DFT results

crystal & symmetry & system & experimental value & method & remark & result \\
\hline
barium bismuth telluride BaBi₂Te₄ & No. 166 & - & - & rVV10 & - & lowest optical phonon frequency at Γ (imaginary shown as negative) 25.74 1/cm \\
CaIr2O6 & P-31m & - & - & GGA-PBEsol & without LO-TO splitting & highest-frequency Γ mode without LO–TO splitting 635 1/cm \\
strontium silver silicide SrAg₃Si₂ & No. 191 & - & - & r²SCAN & - & formation energy from the elements -0.02 eV/atom \\
Cs4Mg2Pb2As3P & Fmm2 & on the lattice of Cs4Mg2Cd2As3P & - & PET-MAD-S 1.6 (machine-learned potential) & - & lowest optical phonon frequency at Γ (imaginary shown as negative) 21.65 1/cm \\
As₄CdGe₂Mg & No. 82 & -1% uniaxial strain along [100] & - & PBE0 & - & calculated bandgap 1.69 eV \\
Mg2CdSe3 & Cc & - & - & r²SCAN & - & calculated bandgap 2.47 eV \\
intermetallic HfRuSn & No. 216 & - & - & optB88-vdW & - & lowest optical phonon frequency at Γ (imaginary shown as negative) 139.3 1/cm \\
copper silicide Cu₅Si & No. 189 & - & - & GGA-PBEsol & - & formation energy from the elements -0.09 eV/atom \\
intermetallic MgHfPtZn & No. 216 & -1.5% biaxial strain in the (001) plane & - & HSE06 & - & lowest optical phonon frequency at Γ (imaginary shown as negative) 95.34 1/cm \\
ordered Sr₀.₈Ba₀.₂S & No. 139 & - & - & mBEEF & - & calculated bandgap 3.17 eV \\
tantalum zirconium titanium nitride TaZr₃Ti₂N₆ & No. 164 & - & - & HSE12 & - & cell volume per atom 10.7 Å3/atom \\
Ag₄Fr₂Rb₂Se₃Te & No. 8 & - & - & r²SCAN & - & electron effective mass m* 0.09 m_e \\
BiCsLi₄RbSb & No. 25 & at 8 GPa & - & HSE06 & without LO-TO splitting & highest-frequency Γ mode without LO–TO splitting 474 1/cm \\
intermetallic Rh₂NiCu₄ & No. 139 & - & - & SevenNet-0 (machine-learned potential) & doubtful: it relaxed to a cell whose proportions differ from the given one's by over 8% & lowest optical phonon frequency at Γ (imaginary shown as negative) -57.98 1/cm \\
tin mercury cadmium sulfide SnHg₂Cd₂S₅ & No. 44 & - & - & HSE06 & - & cell volume per atom 27.2 Å3/atom \\
InGa2AlSb4 & R3m & - & - & GGA-PBEsol & - & polycrystalline shear modulus in the Voigt-Reuss-Hill approximation 26.52 GPa; Young's modulus (Voigt–Reuss–Hill average) 67.42 GPa; elastic constant C11 87.51 GPa; elastic constant C12 31.25 GPa; elastic constant C13 26.81 GPa; elastic constant C33 96.61 GPa \\
Hf2RuCu & Fm-3m & +0.8% uniaxial strain along [110] & - & WC & - & calculated bandgap 0.00 eV \\
tin sulfide SnS₂ & No. 166 & +4.5% uniaxial strain along [1-100], other dimensions held & - & HSE06+D3(BJ) & - & lowest optical phonon frequency at Γ (imaginary shown as negative) 25.03 1/cm \\
ordered Sc₀.₂Ga₀.₈N & No. 87 & - & - & GFN1-xTB (tight binding) & - & lowest optical phonon frequency at Γ (imaginary shown as negative) 127.9 1/cm \\
BaZrV2O8 & P-3m1 & - & - & BEEF-vdW & - & calculated bandgap 2.92 eV \\
zirconium sulfide ZrS₂ & No. 227 & on the lattice of TiS2 & unstrained ZrS2 (P-3m1): band gap 1.82 eV & HSE06 & - & calculated bandgap 0.44 eV \\
intermetallic Fe₂PtPd & No. 123 & +1.6% biaxial strain in the (001) plane & - & GGA-PBEsol & - & lowest optical phonon frequency at Γ (imaginary shown as negative) 112.2 1/cm \\
AsB₄N₃ & No. 215 & - & - & MACE-MPA-0+D3(BJ) (machine-learned potential) & - & formation energy referenced to the F4̄3m phases of BN and BAs 768.7 meV atom⁻¹ \\
magnesium cadmium zinc telluride MgCdZn₃Te₅ & No. 44 & - & - & r²SCAN & - & crystallographic density D_x 5.223 g/cc; mean distance to the closest neighbouring atom 2.702 Å; lattice constant a 4.424 Å; b lattice parameter 4.428 Å; c 31.52 Å; ⟨d_NN⟩ (Te site, 4-fold coordination) 2.718 Å \\
In₇P₂Sb₅ & No. 160 & - & - & r²SCAN & without LO-TO splitting & highest-frequency Γ mode without LO–TO splitting 303 1/cm \\
MgS & R3m & - & MgS (Fm-3m): volume 17.61 Å³/atom (diffraction) & GGA-PBEsol & - & cell volume per atom 22.6 Å3/atom \\
intermetallic Nb₃Co₂Mg₃ & No. 189 & - & - & PET-OMat-S (machine-learned potential) & - & polycrystalline shear modulus in the Voigt-Reuss-Hill approximation 56.23 GPa; Young's modulus (Voigt–Reuss–Hill average) 145.9 GPa; elastic constant C11 191.2 GPa; elastic constant C12 74.38 GPa; elastic constant C13 93.00 GPa; elastic constant C33 178.6 GPa \\
scheelite-type YVO4 & I41/a & - & YVO4 (I41/amd): volume 13.28 Å³/atom (diffraction) & PET-OMAD-S (machine-learned potential) & - & cell volume per atom 11.6 Å3/atom \\
ordered GaTe₀.₅Se₀.₅ & No. 187 & +2.4% uniaxial strain along [11-20], other dimensions held & - & HSE06+D3 & without LO-TO splitting & highest-frequency Γ mode without LO–TO splitting 296 1/cm \\
C₄PbSi₄Sn & No. 156 & - & - & HSE06 & - & density of states within about 0.2 eV of the Fermi energy 0.133 states/eV per atom \\
Ba2PtH4 & I4/mmm & on the lattice of Sr2PtH4 & - & GGA-PBEsol & - & calculated bandgap 1.50 eV \\
intermetallic BaPtCu & No. 187 & - & - & r²SCAN & - & calculated bandgap 0.00 eV \\